| Crystal | Space group | System | Method | Calculated minimum direct energy gap [eV] | measured |
|---|---|---|---|---|---|
| CsNaTe | P4/nmm | (100)-oriented surface, 5.2-Å-thick slab | HISS | 2.546 | - |
| HgSbTeI | Cm | - | rVV10 | 1.123 | - |
| CsClF₂ | C2/m | (010)-oriented surface, 12.1-Å-thick slab | TASK | 4.273 | - |
| HgGa2Se2 | C2/m | (010) surface, 3.7 Å film | HSE06 | 1.845 | - |
| MgPbSe₂ | R3m | (11-20)-oriented surface, 12.0-Å-thick slab | PBEsol | 1.491 | - |
| Na₂ThF₆ | P321 | (10-10)-oriented surface, 10.4-Å-thick slab | HISS | 9.637 | - |
| In₃GaP₄ | I-42m | (100)-oriented surface, 14.4-Å-thick slab | MS-PBEl | 1.516 | In0.75Ga0.25P (P63mc): band gap = 1.6 eV (nanostructure, 10 K, photoluminescence assigned to band-to-band emission) |
| Cs₂SrZn₂S₄ | C2/m | - | HSE06 | 3.375 | - |
| CsZnBr₃ | C2/m | (001)-oriented surface, 5.8-Å-thick slab | r2SCAN | 4.855 | - |
| CdZn2S2Te | P3m1 | (11-20) surface, 4.1 Å film | r2SCAN | 2.739 | - |
| CaMgGe | Pnma | - | GW (G0W0@r2SCAN) | 0.460 | - |
| MgTe (magnesium telluride) | Pmmn | (010)-oriented surface, 21.0-Å-thick slab | HSE06 | 3.206 | bulk MgTe (F-43m): band gap = 3.5 eV (quoted in the Experimental column of Table 1) |
| Sr3Cd2P4 | C2/m | (010) surface, 4.3 Å film | HSE06 | 0.851 | - |
| HgTl₄S₂ | P-1 | (100)-oriented surface, 11.6-Å-thick slab | HISS+SOC | 1.774 | - |
| Cs₂HgClBr₃ | Immm | (100)-oriented surface, 10.9-Å-thick slab | BEEF-vdW | 2.136 | - |
| chalcopyrite CGSe | - | - | HSEsol | 1.207 | band gap = 1.65 eV (chalcopyrite) |